Calculated properties

- CMg<sub>2</sub>Na<sub>2</sub>Se (#25): PBEsol formation energy per atom -0.02 eV atom⁻¹
- SSe<sub>3</sub>Ta<sub>2</sub> (#8): PBE+D3(BJ) formation energy per atom -0.91 eV atom⁻¹
- cinnabar-phase mercury(II) selenide: SevenNet-l3i5 (machine-learned potential) formation energy per atom -0.06 eV atom⁻¹; vs measured: HgSe (F-43m): formation enthalpy -46 kJ/mol (298 K, thermochemical tables)
- HgSnSe2 (R-3m): LDA (remark: doubtful: it includes the strain energy of another functional's geometry) formation energy per atom -0.26 eV atom⁻¹
- wurtzite mercury(II) sulfide: rev-vdW-DF2 formation energy per atom -0.17 eV atom⁻¹; vs measured: HgS (red, P3121): formation enthalpy -57.7 kJ/mol, or -0.299 eV/atom (298 K)
- Co<sub>2</sub>NiRuSi<sub>8</sub> (#123): RPBE formation energy per atom -0.33 eV atom⁻¹
- AgBiCl<sub>2</sub>S (#63): LDA (remark: doubtful: it includes the strain energy of another functional's geometry) formation energy per atom -0.74 eV atom⁻¹
- HfN<sub>2</sub>W (#187): LAK (remark: doubtful: it includes the strain energy of another functional's geometry) formation energy per atom -0.82 eV atom⁻¹
- AlAs<sub>2</sub>Ga<sub>4</sub>Sb<sub>3</sub> (#160): PBE formation energy per atom -0.21 eV atom⁻¹
- TaW<sub>3</sub> (#40): PBE formation energy per atom 0.04 eV atom⁻¹
- InCuO (C2/c): r2SCAN formation energy per atom -0.54 eV atom⁻¹
- BaEuHfO<sub>6</sub>Ti (#216): MACE-MPA-0 (machine-learned potential) formation energy per atom -3.37 eV atom⁻¹
- Co<sub>3</sub>In<sub>2</sub> (#166): PET-OMat-S (machine-learned potential) formation energy per atom 0.11 eV atom⁻¹
- PPb<sub>4</sub> (#139): PBEsol formation energy per atom 0.08 eV atom⁻¹
- beta-MnO2 (P42/mnm): PBE (remark: not the ground state) formation energy per atom -1.73 eV atom⁻¹; vs measured: formation enthalpy -1.8 eV/atom (pyrolusite, 298 K)
- rhombohedral perovskite lanthanum gallium oxide: r2SCAN formation energy per atom -2.97 eV atom⁻¹